DFT-LDA gives Ba4SSe3 in R-3m an average volume per atom of 33.3 Å^3/atom. r²SCAN gives tetragonal AgAlSe₂ (silver aluminium diselenide) in P4₂/m an average volume per atom of 30.0 Å^3/atom. As measured, AgAlSe2 (I-42d) has a volume of 23.83 Å³/atom (diffraction).